First-principles data

Cu2PbO3 (space group Pmmn) by r2SCAN+U+rVV10 => formation energy -0.87 eV atom⁻¹
trirutile VTa2O6 by derived from Berry phases for the Born charges (r2SCAN) => maximum principal-axis Born charge Z* for Ta 9.28 e
InRh3Ca2 (space group P63/mmc) by r2SCAN => formation energy -0.51 eV atom⁻¹
Dy3Er3Pb2B2 (space group Pmmm) by Meep, on r2SCAN => wire grid polarizer contrast ratio at 365 nm 41.7 dB, pass-axis transmittance of the wire grid at 365 nm 63 %
Ti3Cu3Li5GeO12 (space group P-1) by r2SCAN+U => crystal density 4.44 g cm⁻³, decomposition energy ΔEd (compound minus competing phases) 10 meV/atom
Cu3K2S2F (space group R-3m) by r2SCAN+rVV10 => formation energy -1.05 eV atom⁻¹
V2MnO6 (space group Pbcn) by r2SCAN+U => wavenumber of the lowest optical phonon at the Γ point 74 cm^-1
Mo3WAs8Te8 (space group P3m1) by r2SCAN+rVV10 => formation energy -0.14 eV atom⁻¹
BiPtCa (space group F-43m) by r2SCAN => shear elastic modulus 28 GPa, tensile modulus 74 GPa
SnGa2CdSb4 (space group I-4) by r2SCAN+rVV10 => shear elastic modulus 26 GPa, tensile modulus 67 GPa
VLiS2 (space group P31m) by HSE06 => theoretical band gap Eg 1.48 eV
CuNaO2 (space group Pmmn) by r2SCAN+U => volume 11.0 Å3/atom; vs experiment: CuNaO2 (C2/m): volume 11.44 Å³/atom (diffraction)
Po2Te (space group P-3m1) by r2SCAN => theoretical band gap Eg 0.00 eV
Nd3CaTe4 (space group R-3m) by r2SCAN => incompressibility 54 GPa
Ir3Sm5 (space group P4/ncc) by r2SCAN => incompressibility 82 GPa
Na3Ca5Bi6 (space group R3) by PBEsol => crystal density 5.81 g cm⁻³, decomposition energy ΔEd (compound minus competing phases) 61 meV/atom, DOS(EF) 0.56 per eV per atom